Simulation summary

Zn2InOF5 (space group Cmm2) / r2SCAN+rVV10 / net spin moment: 0.00 Bohr magnetons per atom
ZnMo2O4 (space group Imma) / r2SCAN+U / minimum zone-centre optical phonon frequency over the two magnetic orderings: 102 cm^-1 / Γ-point spin-phonon shift: 71 cm^-1
CsLu4Ga3Hf2O15 (space group P3) / r2SCANh / net spin moment: 0.00 Bohr magnetons per atom
AuAsTe (space group C2/c), temperature: 300 / r2SCAN+rVV10 / c-axis κ_lat at 300 K from first-principles Boltzmann transport (r²SCAN): 4.61 W/(m·K)
BaB4O7 (space group Pmn2_1) / r2SCAN / net spin moment: 0.00 Bohr magnetons per atom
GaAlSi2As2 (space group P3m1) / HSE06 / smallest vertical energy difference, up to 5 eV, between the electron band and the next band near the conduction band edge in HSE06: 0.38 eV / limited electron density-of-states effective mass (HSE06): 1.45 m_0
Gd2MgBe2Si2O10 (space group P21/c), temperature: 300 / Boltzmann equation in r2SCAN / mean relative phonon linewidth at 300 K (BTE, r2SCAN): 1.37 % / relative coherence contribution to the lattice thermal conductivity at 300 K (BTE, r2SCAN): 9.61 %
BaHgGeTe4 (space group Ama2), temperature: 300 / r2SCAN / lattice contribution to the thermal conductivity at 300 K, maximized over direction (Boltzmann equation, r2SCAN functional): 0.51 W/(m·K) / Tr(κ_L)/3 of the isotopically pure material at 300 K (BTE, r2SCAN functional): 0.47 W/(m·K) / proportion of heat-carrying phonon scattering due to four-phonon interactions in an r2SCAN BTE calculation at 300 K: 16.6 % / phonon MFP at 50% of cumulative κ_L at 300 K from the Boltzmann transport equation with r2SCAN: 27.6 nm / phononic thermal conductivity κ_ph parallel to the crystallographic a axis at 300 K from the BTE at the r2SCAN level: 0.38 W/(m·K) / phonon thermal conductivity along b at 300 K from r²SCAN Boltzmann transport calculations: 0.50 W/(m·K)
Co2TiO6 (space group P2_1/c) / r2SCAN / calculated electronic band gap: 0.00 eV
Y2AgSi3 (space group P-6m2) / r2SCAN / shear elastic modulus: 40 GPa / modulus of elasticity: 106 GPa
Al4(P2S6)3 (space group C2) / HSE06+D3 / net spin moment: 0.00 Bohr magnetons per atom
Ge3Te2Se6 (space group Cccm) / r2SCAN+rVV10 / energy width ΔE of the transparent range above the lowest plasmon resonance: 0.00 eV / width of the energy window where the principal components of Re ε differ in sign: 1.25 eV / chroma in the L*a*b* color space: 6 / CIELAB lightness: 52 / CIE a*: -3 / b* value: -5
Ba4ZrSb4 (space group P-1) / r2SCAN / net spin moment: 0.00 Bohr magnetons per atom
CdInGaGeN4 (space group Pc) / r2SCAN / clamped-ion permittivity ε_∞ computed with the r2SCAN functional: 6.39
NaCuO2 (space group Pnma) / r2SCAN+U / volume: 11.3 Å3/atom [experimental value: NaCuO2 (C2/m): volume = 11.45 Å³/atom (diffraction)]
Ag3Au3Ge10P12 (space group R3m), temperature: 900, bands: hse06, carriers: electrons, doping: 19 / derived from AMSET without the carriers' screening of phonons (r2SCAN's bands fitted to HSE06's, with spin-orbit coupling), and from the phonons' Boltzmann equation (r2SCAN+rVV10) / peak n-type ZT at 900 K with the lattice thermal conductivity scaled from 300 K: 4.71
La5Si3O13 (space group P6_3/m) / r2SCAN with the gap of HSE06, with independent particles / k (film, λ = 248 nm): 0.01 / thin-film refractive index (n) at λ = 248 nm: 2.02
YHS (space group P-6m2) / HSE06 / calculated electronic band gap: 2.50 eV
LaMnBiO (space group P4/nmm), temperature: 300 / Boltzmann equation in r2SCAN (remark: without scattering by spins) / direction-averaged lattice contribution to the thermal conductivity at 300 K from Boltzmann transport theory at the r2SCAN level: 4.47 W/(m·K) / κ_lat along the lowest-conductivity axis (T = 300 K, r²SCAN): 2.84 W/(m·K) / ratio of the largest to the smallest principal lattice thermal conductivity at 300 K calculated with r2SCAN: 1.9
In4Sn(PF6)4Cl2 (space group C2), gap: G0W0 / the Bethe-Salpeter equation (on r2SCAN's bands) / E_b^BSE (lowest singlet exciton): 1.776 eV / splitting between the lowest singlet and the first non-dark singlet: 78 meV / exciton singlet–triplet splitting: 1147.6 meV
wollastonite-2M (CaSiO3) / r2SCAN / clamped-ion permittivity ε_∞ computed with the r2SCAN functional: 2.71
IrAl4 (space group C2/m), wavelength: 633, thickness: 10 / r2SCAN / plasma energy (minimum over polarisation directions): 3.58 eV / plasma frequency anisotropy ω_p,mid/ω_p,max along the principal axes: 0.69 / 633 nm reflectivity: 49 % / LSPR quality factor −ε′/ε″ (λ = 633 nm): 0.00 / CIELAB lightness: 75 / CIE a*: 2
MgSeO4 (space group Imma) / r2SCAN, without spin-orbit coupling, at 300 K / electron density-of-states effective mass: 0.48 m_0 / density of states effective mass of holes m_dh: 11.31 m_0
Nb2B2C (space group P-6m2) / r2SCAN / calculated electronic band gap: 0.00 eV
BaHgSnP2 (space group Cc) / r2SCANh / E_f: -0.59 eV/atom
Ca4DyO5 (space group R-3m) / r2SCAN, from the optical spectrum / plasma frequency ω_p of the free electrons: 3.04 eV
rhombohedral LaAlO3 (space group R-3c), temperature: 300 / Boltzmann equation in r2SCAN / direction-averaged lattice contribution to the thermal conductivity at 300 K from Boltzmann transport theory at the r2SCAN level: 9.82 W/(m·K) / lowest directional κ_L at 300 K (r2SCAN, phonon BTE): 9.24 W/(m·K) / ratio of maximum to minimum directional lattice thermal conductivity at 300 K from the Boltzmann transport equation with the r2SCAN functional: 1.19 / mean relative phonon linewidth at 300 K (BTE, r2SCAN): 2.06 % / relative coherence contribution to the lattice thermal conductivity at 300 K (BTE, r2SCAN): 7.61 % [experimental value: thermal conductivity = 0.32 W/(cm K), or 32 W/(m K) (single crystal, substrate at superconducting YBCO bolometer operating temperature)]
LaCuTeSe (space group P21/c) / AMSET without the carriers' screening of phonons (r2SCAN's bands fitted to HSE06's, with spin-orbit coupling) / polar optical phonon (POP) fraction of intrinsic hole scattering at 600 K: 100 % / p-type power factor anisotropy at 600 K (AMSET, best-axis peak over worst-axis value at the same doping): 1.1 / AMSET best-axis power factor S²σ at optimal hole doping at 600 K: 8.5 μW/(cm K²) / AMSET electrical conductivity at 600 K for a hole concentration of 10¹⁹ cm⁻³: 44 S/cm / AMSET carrier mobility at a p-type doping level of 10¹⁹ cm⁻³ and T = 600 K: 28 cm² V⁻¹ s⁻¹
Ag3TaTe4 (space group P-43m), (110) surface / r2SCAN+rVV10 / surface energy σ: 0.51 J m⁻²
BaLa2ThO6 (space group P-3m1), temperature: 300 / Boltzmann equation in PET-MAD, on a structure that the potential relaxed and DFT didn't / κ_C/(κ_P + κ_C) at 300 K (phonon BTE, ML potential): 16.07 % / MLIP-BTE ratio of four-phonon to total scattering for heat-conducting modes at T = 300 K: 15.0 % / cutoff MFP giving half of the total lattice thermal conductivity at 300 K by the BTE with a machine-learned force field: 5.6 nm / a-axis lattice thermal conductivity at 300 K (BTE, machine-learned potential): 2.84 W/(m·K) / κ_ph,b (300 K, MLIP + BTE): 2.84 W/(m·K) / c-axis κ_lat at 300 K from Boltzmann transport with a machine-learned force field: 2.03 W/(m·K)
Li2CaO2 (space group P-3m1) / DD-RSH-CAM / calculated DD-RSH-CAM E_g(min. direct) − E_g(fundamental): 0.00 eV
TeO2 (space group P-42_1m) / r2SCAN / volume: 17.6 Å3/atom [experimental value: TeO2 (P41212): volume = 14.66 Å³/atom (diffraction)]